- Co21B6Sb2 (Fm-3m): r2SCAN volume 10 Å³/atom [experiment: volume = 10.25 Å³/atom (diffraction)]
- Co4AlSi3 (R3): r2SCAN volume 11 Å³/atom